Sc6In2N [Fm-3m], +3% biaxial strain in the (111) plane | PET-OMat-S (machine-learned potential) | cell volume per atom: 21.5 Å³/atom
BaPtSi3 [I4mm], -4.5% biaxial strain in the (001) plane | WC | DOS near E_F (about ±0.2 eV): 0.275 states/eV per atom | strain energy: 49.89 meV atom⁻¹ | average of the two in-plane principal stresses (tension taken as positive): -9.604 GPa
La4RhAu2In [R-3m], at 3 GPa | DFT (r2SCAN) | cell volume per atom: 25.6 Å³/atom
YAu4Ag2 [I4/mmm], +1% biaxial strain in the (001) plane | DFT (PBEsol) | computed E_g: 0.00 eV
As4O7S [P-1, no. 2] | r2SCAN+D3(BJ) | computed E_g: 3.30 eV
Mo3Pt5 [P4/mmm, no. 123] | hybrid DFT (HSE06) | DOS near E_F (about ±0.2 eV): 0.500 states/eV per atom
Lu2C [R-3m] | HISS | cell volume per atom: 20.9 Å³/atom
Sc8Au6InSn [C2/m] | rMS-RPBEl | computed E_g: 0.00 eV
BTe [Fmm2, no. 42] | mTASK (remark: doubtful) | hole eff. mass (directional harmonic avg.): 0.253 m0
rock-salt CsF [Fm-3m] | DFT (r2SCAN) | cell volume per atom: 27.2 Å³/atom; vs experimental value: volume 27.11 Å³/atom (diffraction)
Cd2Mg2S5Zn [P1, no. 1], P1 order with 60% unlike pairs | PET-OMAD-S+D3(BJ) (machine-learned potential) | incompressibility: 65 GPa
LiMg2Sc2 [I4/mmm, no. 139], +1% biaxial strain in the (100) plane | DFT (r2SCAN) (remark: doubtful: the average over energy may be far from the value at the Fermi level itself, and can even change the other way) | DOS near E_F (about ±0.2 eV): 0.894 states/eV per atom